MgSrBa2Se2S2 [Pm, No. 6], (1,1) superlattice | DFT-r2SCAN | heat of formation -2.1 eV atom⁻¹
Mn2SSe2, 2D form, bilayer, one layer rotated by 180°, Se directly above S | HSE12s | computed band gap 0.0 eV
PbSnW6 [Pm-3, No. 200], (1,1) superlattice | DFT-r2SCAN | heat of formation 0.6 eV atom⁻¹
monoclinic yttrium niobate | DFT-PBEsol | average volume per atom 12 A^3/atom [measured: volume 12.22 Å³/atom (diffraction)]
Ga2Pt2NiTi [Amm2, No. 38] | DFT-HSE06 | computed band gap 0.0 eV
SnCs2GeI6 [Fm-3m, No. 225], (1,1) superlattice | DFT-PBEsol | heat of formation -1.1 eV atom⁻¹
MoVGe4 [Cmmm, No. 65], (1,1) superlattice | DFT-HSE06 | heat of formation -0.2 eV atom⁻¹
Hg4SrBiAs [R3m], 1 + 1 superlattice | MS-B86bl | electronic DOS in a window of about ±0.4 eV centered on the Fermi energy 0.336 states/eV per atom